DFT results

Task: estimate the DD-RSH-CAM with spin-orbit coupling result for LiAg2AsO4 (space group P-42c).
Answer: calculated bandgap 3.5 eV

Task: estimate the r2SCAN result for Cs2HgPb (space group I-42d).
Answer: calculated bandgap 0.0 eV

Q: What does r2SCAN give for CoNi2Ge2 (space group Cmcm)?
A: The calculated bandgap is 0.0 eV.

Task: estimate the r2SCAN+U result for AlCrO3 (space group R-3).
Answer: calculated bandgap 3.8 eV

Task: estimate the r2SCAN+rVV10 result for C8HS (space group P1).
Answer: calculated bandgap 0.2 eV

Task: estimate the r2SCAN result for NbP (space group P-6m2).
Answer: calculated bandgap 0.0 eV
Measurements on NbP (non-centrosymmetric tetragonal, I41md) find a band gap of 0 eV (metallic, no gap).

Q: What does r2SCAN give for CaRuSb2Te6 (space group Pm)?
A: The calculated bandgap is 0.4 eV.

Task: estimate the r2SCAN result for Mn3Ni24Ge4Sb (space group Pm-3m).
Answer: calculated bandgap 0.0 eV

Task: estimate the r2SCAN result for FeCuC (space group R-3m).
Answer: calculated bandgap 0.0 eV

Q: What does r2SCAN+rVV10 give for CsYSn4S10 (space group P-1)?
A: The calculated bandgap is 1.8 eV.

Task: estimate the r2SCAN+rVV10 result for Ag4NiTe4 (space group P-3m1).
Answer: calculated bandgap 0.0 eV

Q: What does HSE06 give for BaClF5 (space group I4/mcm)?
A: The calculated bandgap is 4.0 eV.

Task: estimate the r2SCAN result for LaSc2Ge3 (space group P21).
Answer: calculated bandgap 0.0 eV

Task: estimate the r2SCAN result for PaBC (space group Cmcm).
Answer: calculated bandgap 0.0 eV

Q: What does HSE06 give for K3MnGa2O6(OH)4 (space group Cm)?
A: The calculated bandgap is 1.5 eV.

Task: estimate the r2SCAN result for BiNbO4 (space group P21).
Answer: calculated bandgap 3.2 eV
Experimentally, BiNbO4 (Pnna) has an optical gap of 3.08 eV (at an unstated temperature, by diffuse reflectance, on a polycrystal).

Q: What does r2SCAN+U give for CuMnTeO5F (space group Pna21)?
A: The calculated bandgap is 1.1 eV.

Task: estimate the r2SCAN+U result for CaTiP2O6 (space group P-3m1).
Answer: calculated bandgap 0.8 eV

Task: estimate the r2SCAN result for Nd2TiVO6 (space group C2/m) (remark: 4f levels left out).
Answer: calculated bandgap 0.6 eV

Q: What does HSE06 give for MoF6·H2O (space group C2)?
A: The calculated bandgap is 4.6 eV.

Q: What does r2SCAN give for Ru3Ge (space group P63/mmc)?
A: The calculated bandgap is 0.0 eV.

Task: estimate the r2SCAN result for YFeInGaN4 (space group Pmn21).
Answer: calculated bandgap 0.2 eV

Q: What does r2SCAN give for PdHf2O5 (space group P2/m)?
A: The calculated bandgap is 0.5 eV.

Q: What does r2SCAN+rVV10 give for AuSiNS (space group P4/nnc)?
A: The calculated bandgap is 2.0 eV.

Q: What does r2SCAN+U give for Ni2MnGeO6 (space group P63/mcm)?
A: The calculated bandgap is 2.4 eV.

Q: What does HSE06 give for KSn4S8 (space group C2/m)?
A: The calculated bandgap is 1.0 eV.

Q: What does r2SCAN give for La2YCuO5 (space group Cm)?
A: The calculated bandgap is 3.0 eV.

Task: estimate the r2SCAN result for Sr2Ga2Te5 (space group Cc).
Answer: calculated bandgap 1.7 eV

Q: What does r2SCAN+rVV10 give for Ti2AuZnSb3 (space group P4/mbm)?
A: The calculated bandgap is 0.0 eV.

Task: estimate the PBEsol result for Mn3Si (space group Pm-3n).
Answer: calculated bandgap 0.0 eV
Experiment gives Mn3Si (Fm-3m) a band gap of 0 eV (metallic, no gap).

Task: estimate the r2SCAN result for CuBeAlWN4 (space group I-4).
Answer: calculated bandgap 2.0 eV

Task: estimate the r2SCAN result for CoRh2 (space group Immm).
Answer: calculated bandgap 0.0 eV